DFT results

Within MACE-MPA-0 (machine-learned potential), Ca<sub>6</sub>AuSiN<sub>2</sub> in Fm-3m is found to have a Voigt–Reuss–Hill shear modulus of 34.63 GPa, an E<sub>VRH</sub> of 86.03 GPa, an elastic tensor component C<sub>11</sub> of 94.76 GPa, an elastic tensor component C<sub>12</sub> of 35.99 GPa, an elastic tensor component C<sub>44</sub> of 38.66 GPa and a Poisson's ratio ν<sub>H</sub> in the Hill approximation of 0.242. phi-AgIn<sub>2</sub> was studied in DFT-PBEsol (remark: doubtful: the k-mesh, or the interpolation on it, may be too coarse), where its average DOS within approximately ±0.2 eV of the Fermi level equals 0.400 states/eV per atom. When HfO2 (P21/c) is measured, the highest zone-centre phonon is 774 cm⁻¹ (monoclinic, highest Raman-active mode, Raman spectroscopy). monoclinic HfO2 in P21/c was studied in DFT-PBEsol (remark: without LO-TO splitting), where its highest Γ-point phonon frequency equals 768 cm-1. In experiments on Al2SiO5 (P-1), a = 7.12, b = 7.848, c = 5.574 Å (single crystal, single-crystal X-ray diffraction, on the paper's own axes) and the density is 3.67 g/cm³ (kyanite, 293 K). kyanite (Al<sub>2</sub>SiO<sub>5</sub>) was studied in DFT-PBEsol, where its length of lattice vector a equals 5.586 Å, its cell parameter along the b axis equals 7.141 Å, its unit-cell edge length c equals 7.872 Å, its density equals 3.640 g cm⁻³, its ⟨d<sub>NN</sub>⟩ equals 1.724 Å and its d<sub>min</sub>(Al–any atom) equals 1.825 Å. Within DFT-r2SCAN, AuAgPb3 in C2 (-1.5% uniaxial strain along [001]) is found to have an atomic volume of 26.3 Å^3/atom. 1T-hafnium diselenide in P-3m1 ((0001) plane strained biaxially by -1.5%, remaining dimensions unchanged) was studied in CHGNet 0.3.0+D3(BJ) (machine-learned potential), where its lowest zone-centre optic mode frequency (negative when imaginary) equals 101.5 cm-1. Within DFT-PBE, KNi<sub>2</sub>P<sub>4</sub> in Fddd is found to have an atomic volume of 17.1 Å^3/atom. Within DFT-PBE, a sheet of TaNb2Te6 is found to have a work function φ of 4.65 eV. Cs<sub>2</sub>TeSe<sub>2</sub> in Cmc2<sub>1</sub> was studied in DFT (LDA), where its hole eff. mass (directional harmonic avg.) equals 1.269 m_e. Ga<sub>2</sub>AlP<sub>3</sub> in P3m1 (fixed Ga<sub>2</sub>AlAs<sub>3</sub> cell) was studied in DFT-PBE, where its calculated E<sub>gap</sub> equals 0.89 eV. Experiment gives BaSe (Fm-3m) at ambient pressure a volume of 35.94 Å³/atom (diffraction). rock-salt BaSe in Fm-3m (at 1 GPa) was studied in DFT-PBEsol, where its atomic volume equals 34.3 Å^3/atom. NbZr2CN2 in P3m1 (at 6 GPa) was studied in DFT-PBE, where its DOS at E<sub>F</sub> equals 0.304 states/eV per atom. K2CdSiSe4 in I-4 was studied in WC, where its hole eff. mass (directional harmonic avg.) equals 1.655 m_e. Co2RuNi in P-6m2 was studied in MACE-MPA-0 (machine-learned potential) (remark: not the ground state), where its formation energy per atom equals 0.13 eV per atom. Zr<sub>2</sub>N<sub>2</sub>O in P1 (-1.5% strain applied along the [001] axis) was studied in DFT-PBE (remark: doubtful), where its hole eff. mass (directional harmonic avg.) equals 0.949 m_e. Within DFT-PBEsol, Hf<sub>3</sub>ZrO<sub>8</sub> in P1 (P1 site ordering, fraction of unlike pairs = 41%) is found to have an atomic volume of 11.4 Å^3/atom.